| Crystal | Space group | Case | Functional | Cell volume per atom [Å^3/atom] | experimental value |
|---|---|---|---|---|---|
| rhombohedral IrNaS2 | R-3m | - | r2SCAN+D3(BJ)-ATM | 17 | - |
| Zn2Cd2SeS3 | P1 | - | OFR2 | 22 | - |
| trigonal Cd5HgSe4Te2 | P3m1 | uniaxial strain ε = +4.5% along [11-20] | r2SCAN meta-GGA | 31 | - |
| Mg2Cd2STe3 | Cm | at 1 GPa | PET-OMAD-S (machine-learned potential) | 30 | - |
| Na4Hg4TeSe3 | Cm | - | DFT (PBEsol) | 28 | - |
| Nb5Mo | Cmmm | - | DFT (PBEsol) | 17 | - |
| AuAgBr6 | R-3 | - | DFT (PBEsol) | 28 | - |
| CdHgZn2Se4 | Cm | - | HSE06 hybrid DFT | 26 | - |
| N3SO2F | Cc | at 0.5 GPa | r2SCAN+D3(BJ) | 13 | - |
| rhombohedral MgS5Zn4 | R3m | - | DFT (PBEsol) | 20 | - |
| CaMg2N2O8 | P-3 | - | optPBE-vdW | 12 | - |
| orthorhombic AgKO2 | Cmcm | - | r2SCAN+D4 | 18 | - |
| Sr2PbO4-type Cd2O4Sn | - | uniaxial strain ε = +0.75% along [001] | PET-MAD-S 1.6+D3(BJ) (machine-learned potential) | 13 | unstrained Cd2O4Sn (Pbam): volume 12.51 Å³/atom (diffraction) |
| cubic Co3Ni | Pm-3m | - | HSEsol | 11 | - |
| trigonal In4PSb3 | P3m1 | - | r2SCAN+SOC | 33 | - |
| orthorhombic Co2YZn3 | Cmmm | - | DFT (PBEsol) | 15 | - |